| Formula | Symmetry | System | Functional | Remark | Result | measured |
|---|---|---|---|---|---|---|
| Na<sub>3</sub>SeO<sub>4</sub>H | P-43m, No. 215 | - | r2SCAN | - | density 2.764 g/cm³; mean distance to the nearest neighbour 2.002 Å; lattice constant a 5.039 Å; mean distance from the Na site to its 6 nearest neighbours 2.447 Å | - |
| Zn<sub>2</sub>PbGeP<sub>4</sub> | I-4, No. 82 | - | HSE06 | - | hole mass (harmonic mean over directions) 0.179 m_e; energy of mixing from ZnGeP2 and ZnPbP2 in the I-42d structure 10.61 meV/atom | - |
| GaSc4N5 | I4/m | - | PBEsol | - | volume 10.9 Å³ per atom | - |
| Rb<sub>2</sub>TlInTe<sub>2</sub> (rubidium thallium indium telluride) | Pm, No. 6 | - | GAM | - | volume 47.4 Å³ per atom | - |
| BaHOCl | P63mc | - | HSE06 | - | calculated smallest direct gap 6.459 eV | - |
| Hf<sub>2</sub>GeS<sub>4</sub>Se<sub>2</sub> | Cm, No. 8 | uniaxial strain ε = -0.5% along [010] | SevenNet-0+D3(BJ) (machine-learned potential) | without LO-TO splitting | highest zone-center phonon frequency 312 cm⁻¹ | - |
| PbCdSn2Se4 | Pmmm | +3.38% shear strain between [100] and [010] | r2SCAN | - | calculated band gap 0.00 eV | - |
| PoAlGaS<sub>4</sub> | I-4, No. 82 | - | r2SCAN+D4 | - | calculated band gap 1.99 eV | - |
| antifluorite magnesium silicide | - | uniaxial strain ε = +2.4% along [001] | LDA | - | volume 21.1 Å³ per atom | unstrained Mg2Si (Fm-3m): volume = 21.22 Å³/atom (diffraction) |
| Lu<sub>2</sub>Mn<sub>3</sub>NiSi<sub>4</sub> (lutetium manganese nickel silicide) | C222, No. 21 | - | v2-sregTM | - | density of states within about 0.2 eV of the Fermi level 0.452 states/eV per atom; spin polarisation near the Fermi level -2.50 %; largest spin moment on one atom 1.952 μB | - |
| BaCaGa<sub>4</sub>O<sub>8</sub> (barium calcium gallium oxide) | Imm2, No. 44 | pressure: 20 GPa | HISS | - | calculated smallest direct gap 6.288 eV | - |
| RuScK2O6 | Amm2 | - | revTPSS | - | net magnetic moment 0.15 μB per atom | - |
| intermetallic NbVW<sub>2</sub> | Cmmm, No. 65 | - | MACE-MPA-0 (machine-learned potential) | - | formation energy -0.05 eV per atom | - |
| LaAs<sub>2</sub>O<sub>4</sub>I | P4/mmm, No. 123 | - | HLE17 | - | density of states within about 0.2 eV of the Fermi level 0.073 states/eV per atom | - |
| MgYPdSi<sub>2</sub> (magnesium yttrium palladium silicide) | F222, No. 22 | - | r2SCAN | - | volume 17.8 Å³ per atom | - |
| NbTiRuC (niobium titanium ruthenium carbide) | P-6m2, No. 187 | - | HSE06 | - | formation energy -0.60 eV per atom | - |
| AgInI<sub>4</sub> (silver indium iodide) | I-4, No. 82 | - | PBEsol+D3 | - | calculated band gap 1.49 eV | - |
| D019 YMg<sub>3</sub> | - | - | r2SCAN | - | density 2.692 g/cm³; mean distance to the nearest neighbour 3.202 Å; lattice constant a 6.688 Å; lattice constant c 5.154 Å; mean distance from the Y site to its 12 nearest neighbours 3.300 Å | - |
| VWS3Te | P3m1 | - | HSE06+D3(BJ) | - | largest spin moment on one atom 0.989 μB | - |
| Pb<sub>2</sub>Mg<sub>2</sub>S<sub>3</sub>Se | Pmm2, No. 25 | - | WC | - | volume 29.4 Å³ per atom | - |
| CaZn<sub>2</sub>WAs<sub>4</sub> (calcium zinc tungsten arsenide) | I-42m, No. 121 | - | HSE06 | - | volume 25.7 Å³ per atom | - |
| Al<sub>6</sub>NP<sub>5</sub> | P3m1, No. 156 | - | r2SCAN | - | hole mass (harmonic mean over directions) 0.428 m_e | - |
| Ba2Nb2O7 | C2/m | at 8 GPa | SevenNet-l3i5 (machine-learned potential) | - | volume 16.1 Å³ per atom | - |
| CuTaO<sub>3</sub> (copper tantalum oxide) | C2/m, No. 12 | - | r2SCAN+D3(BJ) | - | formation energy -2.25 eV per atom | - |
| Hf<sub>2</sub>GeN<sub>4</sub> | I-42d, No. 122 | +2.4% [001] uniaxial strain, lateral dimensions fixed | r2SCAN | - | energy relative to the unstrained cell 6.279 meV/atom; uniaxial stress, positive in tension 6.246 GPa | - |
| Li<sub>2</sub>Ba<sub>2</sub>ZrS<sub>5</sub> (lithium barium zirconium sulfide) | C2/m, No. 12 | - | WC | - | hole mass (harmonic mean over directions) 0.616 m_e | - |
| intermetallic Au<sub>2</sub>AgGa | P4/mmm, No. 123 | - | PET-OMat-S (machine-learned potential) | - | elastic constant C11 85.87 GPa; elastic constant C12 83.13 GPa; elastic constant C13 92.83 GPa; elastic constant C33 137.8 GPa; elastic constant C44 -5.16 GPa | - |
| SnSe<sub>2</sub>O<sub>6</sub> | P2<sub>1</sub>/c, No. 14 | (100) plane strained biaxially by +1.2% | PBEsol | without LO-TO splitting | highest zone-center phonon frequency 846 cm⁻¹ | - |
| Cs<sub>3</sub>KAu<sub>2</sub>AsP | Pm, No. 6 | (001) plane strained biaxially by -2% | DD-r2SCANH | - | calculated band gap 1.70 eV | - |
| AlP<sub>3</sub> (aluminum phosphide) | R-3m, No. 166 | - | PBEsol | - | volume 16.5 Å³ per atom | - |
| YFe<sub>2</sub>Ga<sub>2</sub>C (yttrium iron gallium carbide) | P4/mmm, No. 123 | (001) plane strained biaxially by -3% | PBEsol | - | lowest optical phonon at the zone centre (negative if imaginary) 127.5 cm⁻¹ | - |
| La<sub>2</sub>RhSe (lanthanum rhodium selenide) | P4/mmm, No. 123 | - | MACE-MPA-0 (machine-learned potential) | - | shear modulus (Hill average) 25.28 GPa; Young's modulus (Hill average) 67.03 GPa; elastic constant C11 91.46 GPa; elastic constant C12 63.40 GPa; elastic constant C13 37.51 GPa; elastic constant C33 117.8 GPa | - |